DFT results

r2SCAN meta-GGA predicts that D019 Ir3W (-0.8% biaxial strain in the (11-20) plane) has a volume of 14 Å³/atom. When unstrained Ir3W (P63/mmc) is measured, the volume is 14.35 Å³/atom (diffraction).

r2SCAN meta-GGA predicts that ZrCa2O4 (#139) has a volume of 14 Å³/atom.

r²SCAN-L predicts that Cu3W (#225) (-1.2% biaxial strain in the (001) plane) has a volume of 13 Å³/atom.

DFT (PBEsol) gives AlLaBi2O6 (#146) a volume of 14 Å³/atom.

DFT (PBEsol) gives Ca2ScNbO6 (Fm-3m) a volume of 13 Å³/atom.

DFT (PBEsol) predicts that Cd2Zn4STe2Se3 (Cm) (-1% biaxial strain in the (001) plane) has a volume of 25 Å³/atom.

r²SCAN+rVV10 gives Mg2Ge2Se3Te3 (Cm) (-2% biaxial strain in the (001) plane) a volume of 27 Å³/atom.

MACE-MPA-0 (machine-learned potential) predicts that Ba2SrIn3Sn3H3 (R3) has a volume of 26 Å³/atom.

PET-OMat-S (machine-learned potential) gives Co5Ti3 (#123) a volume of 13 Å³/atom.

DFT (PBEsol) gives NiCuBa4F12 (#12) (remark: doubtful) a volume of 15 Å³/atom.

MACE-MPA-0 (machine-learned potential) predicts that chalcopyrite zinc germanium diarsenide (+0.8% uniaxial strain along [100]) has a volume of 24 Å³/atom. When unstrained ZnGeAs2 (I-42d) is measured, the volume is 22.40 Å³/atom (diffraction).

r2SCAN meta-GGA gives Cu5Ni3 (#99) a volume of 11 Å³/atom.

rev-vdW-DF2 gives WOBr4 (tungsten tetrabromide oxide) (#79) a volume of 26 Å³/atom.

HSE06 hybrid DFT gives H8P2ClF (#216) a volume of 11 Å³/atom.

GFN1-xTB (tight binding) gives hexagonal diamond Sn (P63/mmc) a volume of 35 Å³/atom. Measurements on Sn (I41/amd) find a volume of 27.06 Å³/atom (298 K, diffraction).

r2SCAN meta-GGA predicts that AlB4Sb5 (#44) has a volume of 20 Å³/atom.

r2SCAN meta-GGA predicts that Cu2MgO3 (#59) has a volume of 10 Å³/atom. Experiment gives Cu2MgO3 (Pmmn) a volume of 9.94 Å³/atom (diffraction).

BLYP gives CuInGa4Se8 (P-42m) a volume of 28 Å³/atom.

r2SCAN meta-GGA gives Ga5PSb4 (I-4) (at 3 GPa) a volume of 26 Å³/atom.

r²SCAN+rVV10 predicts that SnCdS (#63) (at 1 GPa) has a volume of 24 Å³/atom.

r2SCAN meta-GGA gives NbHfSrNaO6 (#216) a volume of 13 Å³/atom.

DFT (PBEsol) predicts that Pb6STe5 (C2/m) (-1% biaxial strain in the (010) plane) has a volume of 31 Å³/atom.

MACE-MPA-0 (machine-learned potential) gives TbNaO2 (#141) a volume of 14 Å³/atom.

DFT (PBEsol) gives CrCuTe2 (#166) (at 4 GPa) a volume of 23 Å³/atom.

r2SCAN meta-GGA gives Sn2Os5Si (#139) a volume of 15 Å³/atom.

HSE06+D3 predicts that N2O (dinitrogen oxide) (#62) (at 8 GPa) has a volume of 11 Å³/atom.

r2SCAN meta-GGA gives HfTiIr6 (Fm-3m) a volume of 15 Å³/atom.

DFT-LDA predicts that elpasolite YNaCs2Br6 (#225) has a volume of 33 Å³/atom. Measurements on it find a volume of 36.12 Å³/atom (diffraction).

r2SCAN meta-GGA gives MnP-type molybdenum monoarsenide (#62) (+1.5% uniaxial strain along [010]) a volume of 16 Å³/atom.

HSE06 hybrid DFT gives CdO (F-43m) a volume of 17 Å³/atom. When CdO (Fm-3m) is measured, the volume is 12.94 Å³/atom (diffraction).

rev-vdW-DF2 predicts that GaHgCl4 (#2) (at 1 GPa) has a volume of 25 Å³/atom.

PET-OMAD-S (machine-learned potential) predicts that Ca2TiSnPN3 (Pm) (-2.4% biaxial strain in the (001) plane) has a volume of 14 Å³/atom.